Computed values

When neutral interstitial aluminum in Sc2AgAl2 (space group P4/mbm) (30-atom cell) is calculated with r²SCAN, the density of states within about 0.4 eV of the Fermi level is 0.566 states/eV per atom.
We ran r²SCAN on Sn substituting for Ge in CoAlGe (space group P4/nmm) (1 in 8) and found that its substitution energy is 0.6 eV.
We ran HISS+SOC on the HfCuGe2(100) surface (space group P4/nmm) (9.4 Å film) and found that its calculated band gap is 0.0 eV. When bulk HfCuGe2 (P4/nmm) is measured, the band gap is 0 eV (a metal, no gap).
We ran r²SCAN+rVV10 on a two-dimensional crystal of CoSb2F12 (cobalt(II) hexafluoroantimonate) (space group P-1) (1 layer) and found that its mean distance to the nearest neighbour is 1.904 Å, its height between the outermost atoms is 7.333 Å, its lattice constant a is 4.933 Å and its lattice constant b is 5.351 Å.
When a neutral Ti-on-Al antisite in Ti2ZnAl (space group P4/mmm) (32-atom cell) is calculated with r²SCAN, the density of states within about 0.4 eV of the Fermi level is 0.949 states/eV per atom.
We ran rev-vdW-DF2 on the BaPt2CuGa4(10-10) surface (space group R-3m) (4.9 Å film) (remark: doubtful: it includes the strain energy of another functional's geometry) and found that its surface energy is 0.9 J/m².
We ran GGA-PBEsol on La4Ni4FeRu3Al8 (space group I-42m) and found that its density is 6.389 g/cm³, its mean distance to the nearest neighbour is 2.565 Å, its lattice constant a is 6.116 Å, its lattice constant c is 18.97 Å, its mean distance from Ru to its 4 nearest neighbours is 2.475 Å and its mean distance from Fe to its 4 nearest neighbours is 2.438 Å.
We ran PBEsol+DMFT on Ca6NiSb2 (space group P-62m) and found that its largest lasting moment of a d shell in the paramagnet is 0.024 μB, its largest instantaneous moment of a d shell is 0.888 μB and its mass enhancement of the quasiparticles is 1.026.
We ran r²SCAN+SOC on a palladium dopant on a gold site (next to 7 Ag, 3 Au and 2 Sn) in Au5Ag5Sn2 (space group C2/m) (1 in 15) (remark: doubtful: it includes the strain energy of another functional's geometry) and found that its substitution energy is -0.4 eV.
When a neutral sulfur vacancy (next to 3 Zr) in ZrMoS2Te2 (space group P3m1) (24-atom cell, from the pure elements) is calculated with SevenNet-0 (machine-learned potential) (remark: doubtful: it includes the strain energy of another functional's geometry), the defect formation energy is 3.0 eV.
We ran TM on a neutral copper vacancy in FrCuCl3 (space group C2/c) (30-atom cell) and found that its net spin moment of the cell is 3 μB and its largest spin moment on one atom is 0.544 μB.
We ran GGA-PBEsol on Ta5Mo4 (space group I4/mmm) and found that its lowest optical phonon at the zone centre (negative if imaginary) is 107.6 cm⁻¹.
When GaAl3As3Bi (space group R3m) is calculated with PET-OMAD-S (machine-learned potential), the energy of formation is -0.2 eV per atom.
When Sr4BiBr5 (space group C2/m) is calculated with GGA-PBEsol (remark: without LO-TO splitting), the top optical phonon is 150 cm⁻¹.
When BeZn2SSe2 (space group Imm2) is calculated with MACE-MPA-0 (machine-learned potential), the lowest optical phonon at the zone centre (negative if imaginary) is 66.41 cm⁻¹.
We ran r²SCAN on a scandium dopant on a nickel site in γ-dinickel orthosilicate (1 in 16) and found that its substitution energy is -4.4 eV.
When an arsenic dopant on a sulfur site (site 3 of 3) in Sn4S3Se3Te2 (space group Pm) (1 in 6) is calculated with r²SCAN+D3(BJ), the lattice constant a is 6.598 Å, the lattice constant b is 3.816 Å, the lattice constant c is 12.72 Å, the mean distance from the doped site to its 3 nearest neighbours is 2.659 Å and the change in volume per atom is 0.535 %.
We ran HSE on Sr2Au2Bi (space group Cmmm) (remark: doubtful: it includes the strain energy of another functional's geometry) and found that its energy of formation is -0.8 eV per atom.
When the (100) surface of Fe2Co5Ge (space group Pbam) (4.9 Å film) is calculated with r²SCAN, the density of states within about 0.2 eV of the Fermi level is 0.515 states/eV per atom, the spin polarisation near the Fermi level is -36.87 % and the largest spin moment on one atom is 3.220 μB.
When the IrAlF6(10-10) surface (space group R-3) (7.1 Å film) is calculated with LDA, the ionization potential is 7.1 eV.
When the Zr3NbC2N2(11-20) surface (space group R-3m) (6.4 Å film) is calculated with HSE12, the work function is 3.1 eV.
We ran r²SCAN on a germanium dopant on an arsenic site in Fr3Cu3As2 (space group R-3m) (1 in 8) and found that its lattice constant a is 6.505 Å, its lattice constant c is 21.16 Å, its mean distance from the doped site to its 3 nearest neighbours is 2.336 Å and its change in volume per atom is 0.511 %.
We ran WC on a (100) film of LaNi2SnP (about 11 Å thick (on the ordered crystal's own axes)) and found that its density of states within about 0.2 eV of the Fermi level is 0.662 states/eV per atom.
When Zn substituting for Ga in perovskite YGaO3 (space group Pnma) (1 in 8) is calculated with GGA-PBEsol, the net spin moment of the cell is 1 μB and the largest spin moment on one atom is 0.156 μB.